Computed values

| Crystal | Symmetry | System | lab value | Method | Remark | Result |
|---|---|---|---|---|---|---|
| Ti3Se2S4 | C2/m | - | - | r²SCAN+D4 | only rough, in a semimetal | middle principal plasma frequency normalised by the highest 0.93 |
| KLiZnO<sub>2</sub> | C2/m, no. 12 | - | - | Boltzmann equation in r²SCAN+rVV10 | - | fraction of the phonon thermal conductivity carried by interband tunneling at 300 K (r2SCAN BTE) 6.16 %; r2SCAN Boltzmann-transport lattice thermal conductivity anisotropy (highest/lowest direction) at 300 K 2.44; lattice thermal conductivity along the least conductive direction at 300 K (BTE, r2SCAN) 2.73 W/mK; mean ratio of phonon line width to phonon frequency at 300 K (DFT-BTE, r2SCAN) 2.71 %; Tr(κ<sub>L</sub>)/3 at 300 K from DFT (r2SCAN) and the Boltzmann transport equation 4.40 W/mK; r²SCAN+rVV10 κ<sub>l</sub>,avg at T = 300 K and grain size d = 50 nm 3 W/mK |
| Na<sub>3</sub>TeF | Pm-3m, no. 221 | temperature: 900, bands: hse06, carriers: holes, doping: 19 | - | AMSET without the carriers' screening of phonons (r²SCAN's bands fitted to HSE06's, without spin-orbit coupling) | - | AMSET thermopower at 900 K for 10¹⁹ cm⁻³ hole doping 625 uV/K; (S²σ)_max for hole doping (AMSET, T = 900 K) 14.5 μW/(cm K²); doping-optimised p-type AMSET power factor along the most favourable axis at 900 K 14.5 μW/(cm K²); p-type power factor anisotropy at 900 K (AMSET, best-axis peak over worst-axis value at the same doping) 1.0; maximum p-type thermoelectric figure of merit at 900 K (assumed κ<sub>L</sub>) 0.91 |
| Cu<sub>2</sub>CdSnTeS<sub>3</sub> | Cm, no. 8 | temperature: 300 | - | Boltzmann equation in r²SCAN | - | Tr(κ<sub>L</sub>)/3 at 300 K from DFT (r2SCAN) and the Boltzmann transport equation 4.46 W/mK; lattice thermal conductivity along the least conductive direction at 300 K (BTE, r2SCAN) 3.98 W/mK; r2SCAN Boltzmann-transport lattice thermal conductivity anisotropy (highest/lowest direction) at 300 K 1.19; r2SCAN average phonon linewidth-to-frequency ratio at 300 K 2.8 %; fraction of the phonon thermal conductivity carried by interband tunneling at 300 K (r2SCAN BTE) 2.16 % |
| orthorhombic RbCaF<sub>3</sub> | - | - | - | G₀W₀@r²SCAN (with r²SCAN's spin-orbit coupling added) | - | computed direct QP gap (G₀W₀+SOC) 11.13 eV; computed G0W0+SOC direct–fundamental gap difference 0.00 eV |
| CaCdPb(10-10) slab | P-62m, no. 189 | - | - | DFT-r2SCAN | - | surface energy per unit area 0.75 J m-2 |
| CoCr<sub>2</sub>O<sub>4</sub> spinel | - | - | band gap 2.5 eV (single crystal, 10 K, optical conductivity onset from reflectivity) | r²SCAN+DMFT at 600 K with no U on the anions | - | optical absorption edge of the insulator at α = 5 μm⁻¹ from dynamical mean-field theory 2.4 eV; DMFT solar absorptance of a 200 nm film 21.1 %; absorption coefficient at a wavelength of 633 nm from dynamical mean-field theory 0.0 per μm; DMFT reflectance at 633 nm 18 %; energy gap of the paramagnetic state in the DFT+DMFT calculation of optical properties 2.2 eV |
| CsCuO | Cmcm, no. 63 | - | - | HSE06 with independent particles | - | HSE06 high-frequency dielectric constant in the independent-particle approximation 3.40; absorption coefficient α at λ = 193 nm from the HSE06 band structure 47.68 per μm |